At the HSE06 level, YNiAuZn (R3m) (+1.5% biaxial strain in the (0001) plane) (remark: without LO-TO splitting) shows a top zone-centre optical mode of 184 1/cm.
According to r²SCAN+SOC, Ni3Sn (P6_3/mmc) (under uniaxial strain of +2.4% in the [1-100] direction, other dimensions fixed) has a theoretical band-gap energy of 0.0 eV. Measurements on unstrained Ni3Sn (P63/mmc) find a band gap of 0 eV (a metal, no gap).
At the PBEsol level, Zr4PtGe (I422) shows a mean atomic volume of 20 Å^3/atom.
According to r2SCAN, SiGe (P63mc) (remark: doubtful) has a mean electronic dielectric constant ε∞ of 12.87 and a n∞ (orientational average) of 3.588.
At the r2SCAN level, CuScSe2 (I-42d) shows a mean atomic volume of 24 Å^3/atom.
According to r2SCAN, germanium ditelluride (Pbcn) ([100], [001] shear strain component = +2.25%) has a theoretical band-gap energy of 0.0 eV. In experiments on GeTe2 (phase not stated), the optical gap is 0.84 eV (film, annealed at 60 °C, partly crystallised, Tauc plot).
According to r2SCAN, thortveitite-type scandium digermanate has an average of the 4 shortest interatomic distances from the Ge site of 1.747 Å.
According to SOGGA, WZnAl2 (I-4m2) (+2% (001) biaxial strain, out-of-plane dimension fixed) has a lowest optical-branch frequency at the BZ center (negative for an imaginary mode) of 137.0 1/cm.
According to HSE06, Au2Ni3AgIn2 (C222) has a mean atomic volume of 15 Å^3/atom.
At the PBEsol level, antiperovskite Sc3TlC shows a bulk modulus B of 106 GPa.
At the HSE06 level, wurtzite gallium monoarsenide ([0001], [11-20] shear strain component = +4.5%) shows a lowest optical-branch frequency at the BZ center (negative for an imaginary mode) of 60.96 1/cm.
At the PBEsol level, SrPAs (Cmcm) (remark: doubtful) shows a DOS within ~0.2 eV of EF of 0.294 states/eV per atom.